Simulation summary

Within r²SCAN, Nb substituting for Al (site 3 of 3) in Al4CO4 (space group Cmc21) (4.17% Nb) is found to have a total spin magnetic moment of the cell of 2 Bohr magnetons.
The Sb_Cd defect (site 5 of 5) in ordered Cd0.625Zn0.375S0.75Te0.25 (space group R3m) (1 in 15) was studied in r²SCAN, where its total spin magnetic moment of the cell equals 1 Bohr magnetons and its largest on-site spin moment equals 0.324 Bohr magnetons.
Within r²SCAN, Fe4Bi2O9 (space group Pmc21) is found to have a total spin magnetic moment of the cell of 40 Bohr magnetons and a largest on-site spin moment of 4.079 Bohr magnetons. Measurements on Fe4Bi2O9 (Pbam) find an ordered moment of 3.73 μB (single crystal, for Fe, 15 K, single-crystal neutron diffraction).
Within rVV10, the Mn_Ge defect in GeAs2Te4 (space group R-3m) (1 in 4) is found to have a total spin magnetic moment of the cell of 5 Bohr magnetons and a largest on-site spin moment of 4.179 Bohr magnetons.
Within r²SCAN, the neutral V_Rb defect (next to 4 Au and 2 I) in AuRb3I2 (space group I4/mmm) (30-atom cell) is found to have a total spin magnetic moment of the cell of 1 Bohr magnetons and a largest on-site spin moment of 0.098 Bohr magnetons.
Cr substituting for Nb in NbCo2 (space group Fd-3m) (1 in 8) was studied in HSE (remark: doubtful), where its total spin magnetic moment of the cell equals 40.52 Bohr magnetons.
Within r2SCAN+D3(BJ)-ATM, the neutral La_i defect in IrLa6O12 (space group R-3) (38-atom cell) is found to have a total spin magnetic moment of the cell of 3 Bohr magnetons.
The I_Te defect (site 3 of 3) in Cu2SiTe3 (space group Cc) (1 in 18) was studied in GGA-PBEsol (remark: doubtful), where its total spin magnetic moment of the cell equals 0.445 Bohr magnetons and its largest on-site spin moment equals 0.083 Bohr magnetons.
W substituting for V (7-fold site) in NiV2O6 (space group Amm2) (1 in 8) was studied in MS-PBEl, where its total spin magnetic moment of the cell equals 7 Bohr magnetons and its largest on-site spin moment equals 1.643 Bohr magnetons.
Within HSE, the Eu_Sr defect (14-fold site) in Bi3Sr5 (space group P63/mcm) (1 in 20) (remark: doubtful) is found to have a total spin magnetic moment of the cell of 7 Bohr magnetons.
The neutral v_K defect in V2MnBaK2O8 (space group P-3m1) (28-atom cell) was studied in r2SCAN+rVV10, where its total spin magnetic moment of the cell equals 9 Bohr magnetons and its largest on-site spin moment equals 4.303 Bohr magnetons.
Within r²SCAN, the neutral Y_Cu defect in CuYF6 (space group R-3) (32-atom cell) is found to have a total spin magnetic moment of the cell of 6 Bohr magnetons and a largest on-site spin moment of 1.266 Bohr magnetons.
Within r²SCAN, the H_Ti defect in tetragonal strontium titanium trioxide (1 in 8) (remark: doubtful: the moment doesn't fit the electron count, so bands are partly filled on this k-mesh) is found to have a total spin magnetic moment of the cell of 2.639 Bohr magnetons and a largest on-site spin moment of 0.329 Bohr magnetons.
Within GGA-PBEsol, the Ca_Sn defect in chalcopyrite cadmium tin diphosphide (space group I-42d) (1 in 10) (remark: doubtful: the moment doesn't fit the electron count, so bands are partly filled on this k-mesh) is found to have a total spin magnetic moment of the cell of 1.061 Bohr magnetons and a largest on-site spin moment of 0.075 Bohr magnetons.
Within GGA-PBEsol, the Ti_Sc defect in ScCsS2 (space group R-3m) (1 in 7) is found to have a total spin magnetic moment of the cell of 0.944 Bohr magnetons and a largest on-site spin moment of 0.562 Bohr magnetons.
Within r²SCAN, the P_C defect in TiSiC2 (space group P-4m2) (6.25% P) (remark: doubtful: the moment doesn't fit the electron count, so bands are partly filled on this k-mesh) is found to have a total spin magnetic moment of the cell of 0.574 Bohr magnetons and a largest on-site spin moment of 0.057 Bohr magnetons.
Within TPSSh, the Ir_Cu defect in stannite-type HgCu2SiTe4 (1 in 8) (remark: doubtful) is found to have a total spin magnetic moment of the cell of 0.251 Bohr magnetons and a largest on-site spin moment of 0.143 Bohr magnetons.
The Pb_V defect in calcium metavanadate (CaV2O6) (space group C2/m) (1 in 6) was studied in LAK, where its total spin magnetic moment of the cell equals 1 Bohr magnetons and its largest on-site spin moment equals 0.779 Bohr magnetons.
Within GGA-PBEsol, the neutral V_Se defect in manganese monoselenide (MnSe) (space group I-4m2) (32-atom cell) is found to have a total spin magnetic moment of the cell of 0.000 Bohr magnetons and a largest on-site spin moment of 4.132 Bohr magnetons.
Within HSE, Be substituting for O (site 1 of 2) in BaNi4O8 (space group R-3m) (1 in 16) is found to have a total spin magnetic moment of the cell of 6.676 Bohr magnetons and a largest on-site spin moment of 1.715 Bohr magnetons.
Within r2SCAN+D3(BJ), P substituting for O in AgNCO (space group P21/m) (1 in 8) is found to have a total spin magnetic moment of the cell of 1 Bohr magnetons and a largest on-site spin moment of 0.112 Bohr magnetons.
The neutral V_Ba defect in WZnSrBaO6 (space group F-43m) (40-atom cell) was studied in GGA-PBEsol, where its total spin magnetic moment of the cell equals 1.963 Bohr magnetons and its largest on-site spin moment equals 0.100 Bohr magnetons.
Within TM, the Ge_O defect (next to 1 Zr) in K2NiF4-type ZrBa2O4 (1 in 20) is found to have a total spin magnetic moment of the cell of 2 Bohr magnetons and a largest on-site spin moment of 0.656 Bohr magnetons.
The neutral V_As defect in ThNa2As2 (space group P-3m1) (45-atom cell) was studied in DFT-LDA (remark: doubtful), where its total spin magnetic moment of the cell equals 0.008 Bohr magnetons and its largest on-site spin moment equals 0.000 Bohr magnetons.